First-principles data

## cubic Ba3GeO5 (P-43m)
DFT-PBEsol results
Poisson's ratio from the Hill-averaged bulk and shear moduli: 0.357
speed of sound (longitudinal, polycrystalline): 4.472 km/s
transverse sound velocity vt of the polycrystalline aggregate: 2.107 km/s
Debye temperature from elastic constants: 265.8 K

## tetragonal K3CrO8 (I-42m)
RS-DDH results
total magnetic moment per atom: 0.08 Bohr magnetons per atom

## triclinic C13H12N2O2 (P-1), at 2 GPa
rVV10 results
volume per atom: 8.2 A^3/atom
experimental value: C13H12N2O2 (P-1) at ambient pressure: volume = 10.06 Å³/atom (298 K, diffraction)

## tetragonal SrPt2SiGe (I4mm)
DFT-r2SCAN results
volume per atom: 19.4 A^3/atom